{"compound": "hexagonal MoPb2", "space_group": "P6_222, hexagonal", "method": "r²SCAN", "incompressibility [GPa]": 99}
{"compound": "rhombohedral Ge2MgO6Zn", "space_group": "R3, rhombohedral", "method": "rigid-ion Morse (force field)", "incompressibility [GPa]": 189}
{"compound": "zinc-blende InP", "space_group": "F-43m", "method": "LDA", "incompressibility [GPa]": 72, "experiment": "bulk modulus = 72.5 GPa"}
{"compound": "rhombohedral AlGaS3", "space_group": "R-3, rhombohedral", "method": "SevenNet-l3i5 (machine-learned potential)", "incompressibility [GPa]": 90}
{"compound": "monoclinic AlGa2InO6", "space_group": "Cm, monoclinic", "method": "MACE-MPA-0+D3(BJ) (machine-learned potential)", "incompressibility [GPa]": 140}
{"compound": "cubic Se3TeZn4", "space_group": "P-43m, cubic", "method": "Stillinger-Weber (force field)", "incompressibility [GPa]": 72}
{"compound": "CaAl2Si2-type BaCd2As2", "space_group": "P-3m1", "method": "CHGNet 0.3.0 (machine-learned potential)", "incompressibility [GPa]": 33}
{"compound": "cubic Br3CsPb", "method": "revPBE+D3(BJ)", "incompressibility [GPa]": 20, "experiment": "Br3CsPb (orange 3D perovskite, Pnma): bulk modulus = 15 GPa (single crystal, high-pressure single-crystal XRD)"}
{"compound": "monoclinic As3GaInY", "space_group": "C2/m, monoclinic", "method": "PET-OMat-S (machine-learned potential)", "incompressibility [GPa]": 60}
{"compound": "CoPtAl2", "space_group": "P3m1", "method": "MACE-MPA-0 (machine-learned potential)", "incompressibility [GPa]": 150}
{"compound": "tetragonal Ag2Na2SeTe", "space_group": "P4mm, tetragonal", "method": "PBE+D3", "incompressibility [GPa]": 38}
{"compound": "OZn", "method": "MACE-MPA-0+D3(BJ) (machine-learned potential)", "incompressibility [GPa]": 141, "experiment": "bulk modulus = 139 GPa (wurtzite)"}
{"compound": "C15 Al2Lu", "method": "GGA-PBEsol", "incompressibility [GPa]": 89}
{"compound": "monoclinic Ge4Ni3Pd", "space_group": "Pm, monoclinic", "method": "PET-OMat-S (machine-learned potential)", "incompressibility [GPa]": 129}
{"compound": "trigonal Cu2GaO4Sc", "space_group": "P-3m1, trigonal", "method": "GGA-PBE", "incompressibility [GPa]": 138}
{"compound": "C40 Si2V", "method": "MACE-MPA-0 (machine-learned potential)", "incompressibility [GPa]": 225, "experiment": "bulk modulus = 167.2 GPa (single crystal, Hill average of measured single-crystal elastic constants)"}
{"compound": "rhombohedral As5Ga4In", "space_group": "R3m, rhombohedral", "method": "PET-OMAD-S (machine-learned potential)", "incompressibility [GPa]": 60}
{"compound": "trigonal CMoTi", "space_group": "P3m1, trigonal", "method": "SevenNet-0 (machine-learned potential)", "incompressibility [GPa]": 203}
{"compound": "hexagonal HfN4NbTa2", "space_group": "P-6m2, hexagonal", "system": "P-6m2-ordered, unlike-pair fraction 20%", "method": "MACE-MPA-0 (machine-learned potential)", "incompressibility [GPa]": 332}
{"compound": "orthorhombic Bi3N5", "space_group": "Imm2, orthorhombic", "method": "PET-OMat-S (machine-learned potential)", "incompressibility [GPa]": 93}
{"compound": "Ni", "method": "CHGNet 0.3.0 (machine-learned potential)", "incompressibility [GPa]": 216, "experiment": "bulk modulus = 177.3 GPa (293 K, unmagnetised, soft)"}
{"compound": "trigonal AuSbSn2", "space_group": "P-3m1, trigonal", "method": "PET-OMat-S (machine-learned potential)", "incompressibility [GPa]": 39}
{"compound": "SrPbTi2O6", "space_group": "Cmcm", "method": "MACE-MPA-0 (machine-learned potential)", "incompressibility [GPa]": 175}
{"compound": "Li2TaNbO6", "space_group": "R-3", "method": "LDA", "incompressibility [GPa]": 160}
{"compound": "trigonal Ge7Pb3Sn2", "space_group": "P3m1, trigonal", "method": "MACE-MPA-0 (machine-learned potential)", "incompressibility [GPa]": 43}
{"compound": "trigonal BiLaLi3P", "space_group": "P3m1, trigonal", "method": "SevenNet-0 (machine-learned potential)", "incompressibility [GPa]": 48}
{"compound": "monoclinic As2Cu2O7", "space_group": "C2, monoclinic", "method": "SevenNet-l3i5 (machine-learned potential)", "remark": "not the ground state", "incompressibility [GPa]": 56}
{"compound": "orthorhombic Co11Rh", "space_group": "Pmm2, orthorhombic", "method": "MACE-MPA-0 (machine-learned potential)", "incompressibility [GPa]": 202}
{"compound": "orthorhombic Co2MnNi4Pt", "space_group": "Pmm2, orthorhombic", "method": "PET-OMat-S (machine-learned potential)", "incompressibility [GPa]": 170}
{"compound": "cubic Mg7Mn", "space_group": "Fm-3m, cubic", "method": "MACE-MPA-0 (machine-learned potential)", "remark": "not the ground state", "incompressibility [GPa]": 43}
{"compound": "trigonal NbSiTa", "space_group": "P3m1, trigonal", "method": "GGA-PBE", "incompressibility [GPa]": 161}
{"compound": "cubic Cl3SbSr3", "space_group": "Pm-3m, cubic", "method": "PET-OMat-S+D3(BJ) (machine-learned potential)", "incompressibility [GPa]": 29}